| Crystal | Symmetry | Case | Theory | Remark | Result | measured |
|---|---|---|---|---|---|---|
| Ti5SnP6 | #12 | - | SevenNet-0 (machine-learned potential) | without LO-TO splitting | top zone-centre optical mode 324 cm⁻¹ | - |
| B1 zinc(II) oxide | - | - | rigid-ion Morse (force field) | - | volume per atom 9.1 A^3/atom | ZnO (P63mc): volume 11.80 Å³/atom (diffraction) |
| ordered In0.125Ga0.625Al0.25As | #8 | - | PET-OMat-S+D3(BJ) (machine-learned potential) | without LO-TO splitting | top zone-centre optical mode 366 cm⁻¹ | - |
| PbSrPt2O6 | #187 | - | SevenNet-l3i5 (machine-learned potential) | - | heat of formation -0.98 eV per atom | - |
| LaGaPb | #194 | - | MACE-MPA-0 (machine-learned potential) | - | heat of formation -0.45 eV per atom | - |
| Al4PAsSb2 | P3m1 | - | PET-MAD-S 1.6 (machine-learned potential) | - | frequency of the lowest Γ-point optical mode (negative values denote imaginary frequencies) 47.21 cm⁻¹ | - |
| sinoite (disilicon dinitride oxide) | - | (001) biaxial strain, ε = +2.4% | PBE | - | energy difference ΔE with respect to the unstrained lattice 14.47 meV atom⁻¹; half-trace of the in-plane stress tensor (compression negative) 8.261 GPa | - |
| ordered PtS1.5Se0.5 | #156 | - | PBE+D3(BJ) | - | density 8.755 g/cc; ⟨d_NN⟩ 2.423 Å; lattice constant a 3.628 Å; lattice constant c 9.407 Å; average Pt-site bond length (6 nearest neighbors) 2.429 Å | - |
| Bi2RuFeO6 | #25 | - | MACE-MPA-0 (machine-learned potential) | - | volume per atom 14.6 A^3/atom | - |
| tetragonal potassium hexafluoroantimonate(V) | #132 | at a pressure of 2.5 GPa | PBEsol | - | lattice constant a 5.120 Å; lattice constant c 9.393 Å; density 3.707 g/cc; ⟨d_NN⟩ 1.974 Å; smallest first-neighbour distance of antimony 1.896 Å; distance from antimony to the furthest atom in its first coordination sphere 1.912 Å | KSbF6 (P42/mcm) at ambient pressure: a = 5.16, c = 10.07 Å (single crystal, single-crystal X-ray diffraction); KSbF6 (cubic, Ia-3) at ambient pressure: density 3.457 g/cm³ |
| Ba2ZrSnS6 | #123 | - | SCAN | - | density of states within about 0.2 eV of the Fermi energy 0.175 states/eV per atom | - |
| TaV2MoO6 | #146 | - | LDA | - | magnetic moment 0.26 μB/atom | - |
| CaMgAsBr | #25 | - | PBE+SOC | - | volume per atom 34.0 A^3/atom | - |
| ordered Cd0.25Zn0.75S0.75Se0.25 | #160 | (0001) biaxial strain, ε = +1% | PBEsol | without LO-TO splitting | top zone-centre optical mode 300 cm⁻¹ | - |
| IrCoCu4Al6 | P2/m | at 4 GPa | CHGNet 0.3.0 (machine-learned potential) | - | volume per atom 13.5 A^3/atom | - |
| ordered Ta0.8Nb0.2C | #166 | uniaxial [0001] strain of -2% | PBE | - | density of states within about 0.2 eV of the Fermi energy 0.355 states/eV per atom; energy difference ΔE with respect to the unstrained lattice 6.251 meV atom⁻¹; σ (uniaxial, tension positive) -8.985 GPa | - |
| RbNiMn3O8 | #12 | - | PBE+U | - | magnetic moment 0.77 μB/atom | - |
| TeCrO6 | #6 | - | PET-OMAD-S+D3(BJ) (machine-learned potential) | - | volume per atom 14.4 A^3/atom | - |
| YRu2Si2 | #139 | - | r²SCAN | - | density of states within about 0.2 eV of the Fermi energy 0.454 states/eV per atom | - |
| Pb8S6SeTe | R-3m | -1% uniaxial strain along [0001] | SCAN | doubtful | hole conductivity effective mass (directional harmonic mean) 0.134 m_0 | - |
| ScGeSbTe4 | #67 | - | MS2 | - | volume per atom 29.7 A^3/atom | - |
| Ta2W | Fmmm | - | PBEsol | - | volume per atom 16.9 A^3/atom | - |
| Pd2AuNiGe2 | #187 | - | PBEsol | - | calculated bandgap 0.00 eV | - |
| AuGaBr4 | - | two-dimensional structure, lattice parameters set to AgGaBr4 values | PBE | - | ⟨d_NN⟩ 2.609 Å; out-of-plane distance between the outermost atoms 3.122 Å; average Au-site bond length (6 nearest neighbors) 2.877 Å | - |
| Sr2TiMnO6 | P4/mmm | +1% uniaxial strain along [100] | PBEsol | not the ground state; doubtful | density of states within about 0.2 eV of the Fermi energy 0.105 states/eV per atom; spin polarisation of the electronic states near the Fermi level 67.84 % | - |
| Sc3In2Ga3 | #187 | - | PBEsol | - | density of states within about 0.2 eV of the Fermi energy 0.822 states/eV per atom | - |
| Co3Pt2Pd | P4/mmm | +1.6% uniaxial strain along [110] | PBEsol | - | density of states within about 0.2 eV of the Fermi energy 1.168 states/eV per atom; spin polarisation of the electronic states near the Fermi level -69.11 %; largest on-site spin moment 1.853 μ_B; σ (uniaxial, tension positive) 3.402 GPa | - |
| Mn3Pd2BiSb | Fd-3m | - | PBE | - | volume per atom 18.6 A^3/atom | - |
| Ag3AsO3 | #161 | (0001) biaxial strain, ε = -2% | AM05 | - | hole conductivity effective mass (directional harmonic mean) 1.179 m_0 | - |
| Sc2GaN3 | #164 | lattice parameters set to Sc2AlN3 values | PBE | - | calculated bandgap 0.81 eV | - |
| Cd3SeTe2 | #164 | at a pressure of 1 GPa | PBE | - | volume per atom 26.5 A^3/atom | - |
| BePbN2 | #187 | - | MACE-MPA-0 (machine-learned potential) | doubtful: it includes the strain energy of another functional's geometry | heat of formation 1.23 eV per atom | - |